DFT results

According to PET-OMat-S (machine-learned potential), the Ta-Mo compound Ta4Mo (I4/m) (remark: without LO-TO splitting) has a highest zone-center phonon of 193 cm-1.
According to DFT-LDA, RuAl2 (Fm-3m) (on the lattice of PtAl2) has an elastic constant C44 of 39.89 GPa, a Poisson's ratio (Hill average) of 0.332, a longitudinal speed of sound in a polycrystal of 5.640 km/s, a transverse speed of sound in a polycrystal of 2.828 km/s and an elastic Debye temperature of 368.6 K. In the lab, unstrained RuAl2 (orthorhombic TiSi2 type, Fddd) shows a Debye temperature of 520 K (ceramic, from elastic constants, ultrasonic pulse echo).